DFT results

TiWN (Imma, no. 74)
functional: DFT-PBEsol
remark: without LO-TO splitting
highest zone-center phonon frequency: 648 cm-1

Pt2CoIn (P4/mmm, no. 123), cell parameters taken from Pt2AuIn
functional: DFT-r2SCAN
remark: without LO-TO splitting
highest zone-center phonon frequency: 166 cm-1

ZrTaC (R3m, no. 160), cell parameters taken from TiTaC
functional: SevenNet-l3i5 (machine-learned potential)
remark: without LO-TO splitting
highest zone-center phonon frequency: 670 cm-1

LiCd2GaS4 (I-42m), +3% biaxial strain in the (001) plane
functional: DFT-r2SCAN
remark: without LO-TO splitting
highest zone-center phonon frequency: 338 cm-1

Li3CeBi2 (P-3m1, no. 164)
functional: PET-OMat-S (machine-learned potential)
remark: without LO-TO splitting
highest zone-center phonon frequency: 345 cm-1

Ca3FeNb2O9 (P-3m1, no. 164)
functional: DFT-r2SCAN
remark: without LO-TO splitting
highest zone-center phonon frequency: 826 cm-1

Mg2Hg2S3Te (Cmmm)
functional: DFT-r2SCAN
remark: without LO-TO splitting
highest zone-center phonon frequency: 237 cm-1

CaIrGe2 (R-3m, no. 166)
functional: DFT-HSE06
remark: without LO-TO splitting
highest zone-center phonon frequency: 221 cm-1

HfZr2Cu (P4/mmm, no. 123)
functional: DFT-HSE06
remark: without LO-TO splitting
highest zone-center phonon frequency: 172 cm-1

MgCdHg2Se4 (I-42m), +1.6% uniaxial strain along [100], other dimensions held
functional: DFT-PBEsol
remark: without LO-TO splitting
highest zone-center phonon frequency: 263 cm-1

Cd2ZnSe3 (Imm2)
functional: PET-OMat-S (machine-learned potential)
remark: without LO-TO splitting
highest zone-center phonon frequency: 197 cm-1

InAl3PSb3 (R3m, no. 160)
functional: DFT-r2SCAN
remark: without LO-TO splitting
highest zone-center phonon frequency: 422 cm-1

MgZr3Pt2PdAl2 (Amm2, no. 38)
functional: DFT-PBEsol
remark: without LO-TO splitting
highest zone-center phonon frequency: 322 cm-1

InZn2Sn (Fm-3m, no. 225)
functional: DFT-PBEsol
remark: without LO-TO splitting
highest zone-center phonon frequency: 100 cm-1

rock-salt InAs (Fm-3m)
functional: PET-MAD-S 1.6 (machine-learned potential)
remark: without LO-TO splitting
highest zone-center phonon frequency: 105 cm-1
measured: InAs (zincblende, F-43m): highest zone-centre phonon = 217.4 cm⁻¹ (300 K, polarized micro-Raman)

AuAsTe4 (C2/m, no. 12), pressurized to 1.5 GPa
functional: PET-OMat-S (machine-learned potential)
remark: without LO-TO splitting
highest zone-center phonon frequency: 145 cm-1

CuAl (Pmmm, no. 47), cell parameters taken from PtAl
functional: DFT-r2SCAN
remark: without LO-TO splitting
highest zone-center phonon frequency: 203 cm-1

Cu3Pt (R-3m)
functional: PET-OMat-S (machine-learned potential)
remark: without LO-TO splitting
highest zone-center phonon frequency: 244 cm-1

wurtzite ZnO (P63mc), +1% uniaxial strain along [11-20]
functional: DFT-PBEsol
remark: without LO-TO splitting
highest zone-center phonon frequency: 527 cm-1
measured: ZnO (P63mc): highest zone-centre phonon = 552 cm⁻¹ (the silent B1 mode, at 10 K, by inelastic neutron scattering, on a single crystal)

Cu2O (Pn-3m), +4.5% shear strain between [110] and [001]
functional: SOGGA
remark: without LO-TO splitting
highest zone-center phonon frequency: 667 cm-1
measured: unstrained Cu2O (cuprite, Pn-3m): highest zone-centre phonon = 605 cm⁻¹ (single crystal, infrared reflectance with Kramers-Kronig transformation)

ZrTi3S8 (R-3m)
functional: DFT-r2SCAN
remark: without LO-TO splitting
highest zone-center phonon frequency: 373 cm-1

CaPdCu (Imma, no. 74)
functional: DFT-PBEsol
remark: without LO-TO splitting
highest zone-center phonon frequency: 241 cm-1

AgHg2GaTe4 (I-42m, no. 121), +2.4% biaxial strain in (001), no Poisson relaxation
functional: DFT-r2SCAN
remark: without LO-TO splitting
highest zone-center phonon frequency: 179 cm-1

Th2NAsO (P3m1), +1.5% biaxial strain in the (0001) plane, other dimensions held
functional: r2SCAN+D3(BJ)-ATM
remark: without LO-TO splitting
highest zone-center phonon frequency: 489 cm-1